Simulation summary

Hg2Cd2ZnSe5 [I-4m2] by DFT (r2SCAN) -> net magnetic moment μ 0.0 Bohr magnetons per atom
NiZr2N2 (110) [I4/mmm] by DFT (r2SCAN) (remark: on (110), with the saddle 0.12 eV below the gas) -> dissociative adsorption barrier of gas-phase NH3 (r2SCAN) 0.00 eV
Ba12CaAu7 [R-3] by DFT (r2SCAN) -> heat of formation -0.6 eV/atom
Bi3NbO7 [C2221], interstitial Cu by r2SCAN, against HSE06's band edges -> donor level below the CBM 0.54 eV, E_A − E_V 2.51 eV, depth of the deepest CTL from the closest band edge 1.21 eV
calcium metagermanate wollastonite by a hybrid's calculation of manganese's light (HSE06 ΔSCF on r2SCAN+U's structure, scaled to measurement) -> luminescence energy of divalent manganese 1.99 eV
ScHf3N2 [P63/mmc] by hybrid DFT (HSE06) -> theoretical band gap 0.0 eV
ordered InSb0.5P0.5 [I-42d] by hybrid DFT (HSE06) -> theoretical minimum direct energy gap 0.68 eV, theoretical E_gap with SO coupling 0.55 eV
perovskite lanthanum lutetium oxide by hybrid DFT (HSE06) -> HSE06 Fermi surface complexity factor for electrons 2, m_e* (HSE06, lightest direction) 2.28 m_0, HSE06 electron effective mass along the heaviest direction 2.54 m_0, smallest HSE06 direct gap between the first and second conduction bands near the band edge 0.01 eV, assured Fermi surface complexity factor for electrons from HSE06 2, assured HSE06 electron DOS effective mass 3.87 m_0